Simulation summary

monoclinic SnCdCu2O4 (space group C2/m, no. 12)
functional: MACE-MPA-0 (machine-learned potential)
remark: without LO-TO splitting
highest optical phonon frequency at Γ: 586 1/cm

monoclinic Ti2SrBaO6 (space group Cm, no. 8), +1.5% biaxial strain in the (001) plane
functional: DFT (PBE)
calculated direct gap E_g,dir: 2.591 eV
expt.: Ti2SrBaO6 (alloy, Pm-3m): smallest direct gap 3.96 eV (film, optical transmittance)

tetragonal Al2CuCo (space group P4/mmm, no. 123)
functional: DFT (r2SCAN)
net magnetic moment μ: 0.16 μ_B/atom

Y2O2Se (space group P-3m1)
functional: GW (G0W0 from PBE)
calculated E_g: 3.60 eV